Volume, by material and method

Rb2AgNbS4 (Fddd): expt.: 29.60 Å³/atom (diffraction) | calculated: r²SCAN+rVV10 28.91 Å³/atom; DFT-r2SCAN 30.16 Å³/atom; r²SCAN+D3(BJ)-ATM 29.19 Å³/atom; HSEsol 29.17 Å³/atom; DFT-PBEsol 28.78 Å³/atom; PET-OMat-S (machine-learned potential) 31.37 Å³/atom; the RPA on the volume (on PBEsol's orbitals) 28.98 Å³/atom; DFT-HSE06 31.02 Å³/atom
KBe2(BO3)F2 (R-3c): expt.: 11.75 Å³/atom (291 K, diffraction); 11.77 Å³/atom (298 K, diffraction) | calculated: SevenNet-0 (machine-learned potential) 12.3 Å³/atom; r²SCAN+rVV10 11.19 Å³/atom; SevenNet-l3i5+D3(BJ) (machine-learned potential) 11.81 Å³/atom; DFT-r2SCAN 11.6 Å³/atom; MACE-MPA-0 (machine-learned potential) 12.78 Å³/atom; PBE+D3 12.05 Å³/atom; DFT-PBEsol 11.85 Å³/atom; PET-OMat-S (machine-learned potential) 12.47 Å³/atom
PtS2 (P-3m1): expt.: 18.26 Å³/atom (diffraction) | calculated: rVV10 19.12 Å³/atom; GFN1-xTB (tight binding) 16.14 Å³/atom; rev-vdW-DF2 18.56 Å³/atom; CHGNet 0.3.0+D3(BJ) (machine-learned potential) 17.29 Å³/atom; vdW-DF-cx 17.51 Å³/atom; DFT (LDA) 16.5 Å³/atom; PET-OMat-S+D3(BJ) (machine-learned potential) 17.25 Å³/atom; optB86b-vdW 18.21 Å³/atom
KGa3 (I-4m2): expt.: 24.30 Å³/atom (diffraction) | calculated: DFT-r2SCAN 23.81 Å³/atom; DFT-PBE 25.11 Å³/atom; r²SCAN+rVV10 23.41 Å³/atom